Simulation summary

RbAu2PTe4 (I222) / DFT-r2SCAN / mean electron effective mass 0.66 m_e
Ga$_2$AlNP$_2$ (I-4m2, #119), under uniaxial strain of +1.5% in the [001] direction / revPBE0 / theoretical smallest direct gap 2.126 eV
NaLiTe (P4$_2$/mmc, #131) / DFT-PBEsol / elastic constant C13 15.50 GPa / elastic constant C33 39.66 GPa / elastic constant C44 9.27 GPa / Poisson's ratio (Hill average) 0.295 / longitudinal speed of sound in a polycrystal 3.486 km/s / transverse speed of sound in a polycrystal 1.880 km/s
Ni$_2$AgSb (Fm-3m, #225) / BEEF-vdW / bulk modulus 117 GPa
ordered Ga$_{0.25}$Al$_{0.75}$ (Cmmm, #65) / DFT-r2SCAN / formation energy 0.05 eV/atom
KInC$_2$O$_6$ (R-3, #148), under biaxial strain of +1.6% in the (0001) plane / DFT-PBEsol / static dielectric constant 7.4
Ba$_3$Pd$_3$Zn$_3$Ga$_2$Si (Cm, #8) / WC (remark: doubtful: it includes the strain energy of another functional's geometry) / energy of mixing from BaPdZnGa and BaPdZnSi in the R3m structure 3.374 meV/atom
LaCu$_2$Sn$_3$ (P6/mmm, #191), at the lattice parameters of LaCu$_2$Ga$_3$ / DFT (LDA) / lowest optical phonon at the zone centre (negative if imaginary) -77.15 cm⁻¹
HSbS$_2$ (C2/m, #12) / BEEF-vdW (remark: without LO-TO splitting) / highest zone-center phonon frequency 2596 cm-1
In2AlP2Sb (P-3m1) / PET-MAD-S 1.6 (machine-learned potential) (remark: without LO-TO splitting) / highest zone-center phonon frequency 272 cm-1
In5PAs2Sb2 (Imm2) / PET-MAD-S 1.6 (machine-learned potential) (remark: without LO-TO splitting) / highest zone-center phonon frequency 304 cm-1
palmierite-type barium orthovanadate / AM05 / volume 15.7 Å³/atom; vs measured: volume = 15.88 Å³/atom (diffraction)
elemental silicon-III, -3% biaxial (001) strain at constant perpendicular cell length / GAM / energy relative to the unstrained cell 24.47 meV/atom / mean in-plane stress, positive in tension -7.097 GPa
Au$_2$CuSn (R3m, #160), under biaxial strain of -1% in the (10-10) plane / DFT-r2SCAN / volume 18.9 Å³/atom
KNa$_2$VO$_4$ (I-42m, #121), at 2.5 GPa / DFT-HSE06 / lowest optical phonon at the zone centre (negative if imaginary) 135.5 cm⁻¹
PbZn$_5$S$_4$Te$_2$ (Cm, #8), at the lattice parameters of HgZn$_5$S$_4$Te$_2$ / DFT-HSE06 / theoretical smallest direct gap 2.261 eV
CaCd$_2$Zn$_2$Te$_5$ (R3m, #160), under uniaxial strain of +1.5% in the [0001] direction, other dimensions fixed / RS-DDH / theoretical smallest direct gap 1.563 eV
Mg3HgS4 (P-43m), +3% biaxial strain in the (110) plane, other dimensions held / PBEsol+D4 / energy relative to the unstrained cell 16.48 meV/atom / mean in-plane stress, positive in tension 3.647 GPa
CaIr$_3$B (Pm-3m, #221) / RPA@r2SCAN / formation energy -0.28 eV/atom
Sr$_2$OS (R-3m, #166), at the lattice parameters of Ba$_2$OS / r2SCAN+D3(BJ) / theoretical band gap 2.88 eV
Sn$_2$Zn$_2$S$_2$TeSe (Pm, #6) / rev-vdW-DF2 / theoretical band gap 0.45 eV
Ag$_2$SnH$_6$ (Fm-3m, #225) / PET-OMat-S (machine-learned potential) (remark: without LO-TO splitting) / highest zone-center phonon frequency 1361 cm-1
VIr$_2$Zn (P4/mmm, #123), under biaxial strain of -2% in the (001) plane / DFT-r2SCAN (remark: without LO-TO splitting) / highest zone-center phonon frequency 291 cm-1
Mn3NiAs (P-4m2) / DFT-r2SCAN / density of states within about 0.4 eV of the Fermi level 0.499 states/eV per atom / highest zone-centre vibration of the computed cell 292.3 cm⁻¹ / largest spin moment on one atom 3.983 μB